Calculated properties

crystal  symmetry  case  functional  remark  result  experiment
AgAu$_{2}$Pt  F-43m, no. 216  fixed AgAu$_{2}$In cell  DFT (PBEsol)  -  density of states within about 0.2 eV of the Fermi level 0.350 states/eV per atom; mean Fermi velocity 8.400 10⁵ m/s  -
Ge$_{2}$Si$_{5}$C$_{5}$  Cm, no. 8  under 4 GPa pressure  DFT (r2SCAN)  -  calculated band gap 0.00 eV  -
InBi  P4/nmm, no. 129  -  DFT-LDA  -  density of states within about 0.2 eV of the Fermi level 0.261 states/eV per atom  -
WMoTe$_{4}$  -  2D sheet, both in-plane lattice constants changed by -1.2%  DFT (PBE)  -  calculated band gap 1.15 eV  -
GeSiO$_{4}$  P2$_{1}$, no. 4  (001) plane strained biaxially by -0.75%  DFT (PBE)  -  hole mass (harmonic mean over directions) 2.646 m_e  -
GaAlInP$_{3}$  P3m1, no. 156  -  PET-MAD-S 1.6 (machine-learned potential)  -  elastic constant C44 35.19 GPa  -
rock-salt NaBr  Fm-3m, no. 225  (001) plane strained biaxially by -1.2%  PBE+D3(BJ)  -  hole mass (harmonic mean over directions) 0.949 m_e; energy relative to the unstrained cell 1.394 meV/atom; mean in-plane stress, positive in tension -0.753 GPa  -
hcp Co  P6$_{3}$/mmc, no. 194  -4.5% biaxial strain parallel to (0001), zero out-of-plane strain  DFT (PBE)  -  net magnetic moment 1.54 μB per atom  unstrained Co (hcp, P63/mmc): saturation moment per atom 1.7 μB
AlB$_{2}$N$_{2}$P  P3m1, no. 156  -  DFT (PBEsol)  -  bulk modulus 213 GPa  -
PtNiGe2  P21/c  -3.6% uniaxial strain along [001]  DFT (PBEsol)  doubtful  energy relative to the unstrained cell 9.776 meV/atom  -
SnGe$_{2}$Te$_{3}$  P4/mmm, no. 123  under 4 GPa pressure  revPBE  -  calculated band gap 0.00 eV  -
Hf3TiCN3  I4mm  -  DFT (r2SCAN)  doubtful: it includes the strain energy of another functional's geometry  formation energy -1.81 eV per atom  -
HfZrSnTe6  P3m1  -  r²SCAN+D3(BJ)  -  density of states within about 0.2 eV of the Fermi level 0.213 states/eV per atom  -
HoB$_{2}$  P6/mmm, no. 191  +2% biaxial strain parallel to (0001), zero out-of-plane strain  WC  -  net magnetic moment 1.27 μB per atom  HoB2 (P6/mmm): net moment 3 μB/atom (in a field of 5 T, at 2 K, by magnetisation, on a single crystal)
MnAuZn$_{2}$  P4/mmm, no. 123  -  DFT (PBEsol)  -  lattice constant a 2.774 Å; lattice constant c 7.321 Å; density 11.28 g/cm³; mean distance to the nearest neighbour 2.638 Å  -
AuCuIn$_{8}$  C222, no. 21  (001) plane strained biaxially by -1.5%  DFT (PBEsol)  -  longest distance from Cu to its first shell of neighbours 2.726 Å; strain normal to the (001) plane 1.320 %  -
Cs$_{2}$Li$_{2}$SiO$_{4}$  P-1, no. 2  -  DFT (PBE)  -  longest distance from O to its first shell of neighbours 1.690 Å  -
PbSn$_{4}$S$_{5}$  I4/mmm, no. 139  -  PET-OMAD-S (machine-learned potential)  -  volume 24.0 Å³ per atom  -
CuAuZn$_{2}$Ge$_{2}$  R3m, no. 160  under uniaxial strain of -3% in the [0001] direction  DFT (PBEsol)  -  mean transverse strain 1.180 %  -
CuSbF$_{4}$  Cmmm, no. 65  under 3 GPa pressure  DFT-LDA  -  volume 13.7 Å³ per atom  -
SnS2  I-42d  -  DFT-LDA  -  volume 25.2 Å³ per atom  -
Ni2AgSn  Fm-3m  on the lattice of Ni2PdSn  optB88-vdW  -  density of states at the Fermi level 0.556 states/eV per atom; mean Fermi velocity 6.267 10⁵ m/s  -
hexagonal MoTe$_{2}$  -  -  DFT (PBEsol)  -  mean electron effective mass 0.48 electron masses  -
Ge$_{3}$Si$_{7}$  R3m, no. 160  (0001) plane strained biaxially by +1.5%  DFT (PBE)  -  energy relative to the unstrained cell 5.536 meV/atom; mean in-plane stress, positive in tension 2.769 GPa  -